Simulation summary

crystal; symmetry; case; method; volume [Å³ per atom]; experiment
monoclinic silver carbonate; -; at 10 GPa; CAM-B3LYP; 11.3; Ag2CO3 (P21/m) at ambient pressure: volume 12.57 Å³/atom (diffraction)
BaPdAgGa; R3m; -; DFT-LDA; 23.3; -